{"compound": "rock-salt EuTe", "space_group": "Fm-3m", "measured": "EuTe (phase not stated): zone-centre LO phonon = 145 cm⁻¹ (1.8 K, resonant Raman scattering)", "method": "vdW-DF2", "remark": "the same as its TO mode, since it is a metal in this method", "νLO(Γ) [cm^-1]": 96.1}
{"compound": "wurtzite CdSe", "measured": "zone-centre LO phonon = 214 cm⁻¹ (wurtzite, A1, Raman spectroscopy)", "method": "r2SCAN+rVV10", "remark": "the highest of several in any direction", "νLO(Γ) [cm^-1]": 206}
{"compound": "wolframite-type MgMoO4", "space_group": "P2/c, No. 13", "method": "BLYP", "lattice constant a [Å]": 4.763, "b [Å]": 5.839, "c lattice constant [Å]": 4.974, "∠(a, c) [deg]": 90.12}
{"compound": "Ba5In4Te4S7", "space_group": "Imm2, No. 44", "method": "GGA-PBEsol", "E_f [eV/atom]": -1.3}
{"compound": "calcite-type FeBO3", "method": "HSE06+D3", "remark": "D3 may have made this false", "calculated Eg (direct) [eV]": 3.71}
{"compound": "brownmillerite-type Sr2Co2O5", "space_group": "Ima2, No. 46", "measured": "a = 5.47, b = 5.574, c = 15.745 Å (brownmillerite, on the paper's own axes)", "method": "PBE+U", "lattice constant a [Å]": 16.115, "b [Å]": 5.567, "c lattice constant [Å]": 5.441}
{"compound": "BaHo2ZnO5", "space_group": "Pnma, No. 62", "method": "r2SCANh", "E_f [eV/atom]": -3.2}
{"compound": "Tb4GaSbS9", "space_group": "Aea2, No. 41", "measured": "a = 13.53, b = 13.85, c = 14.05 Å (293 K, diffraction, on the paper's own axes)", "method": "r2SCANh", "lattice constant a [Å]": 13.519, "b [Å]": 13.884, "c lattice constant [Å]": 14.139}
{"compound": "CdI2-type GeI2", "system": "structure from r2SCAN with the rVV10 vdW correction", "measured": "band gap = 2.59 eV (optical measurement)", "method": "G0W0 from r2SCAN", "calculated band-gap energy [eV]": 2.9}
{"compound": "bismutocolumbite (BiNbO4)", "system": "r2SCAN-D4 optimized structure", "method": "r²SCAN", "electronic dielectric constant": 5.59}
{"compound": "NaI", "space_group": "Fm-3m, No. 225", "measured": "C44 = 7.4 GPa (295 K)", "method": "GGA-PBEsol", "second-order elastic constant C33 [GPa]": 35.9, "second-order elastic constant C44 [GPa]": 6.8, "second-order elastic constant C66 [GPa]": 6.8}
{"compound": "NaBaP3O9", "space_group": "P2_12_12_1, No. 19", "method": "revPBE+D3", "E_f [eV/atom]": -2.4}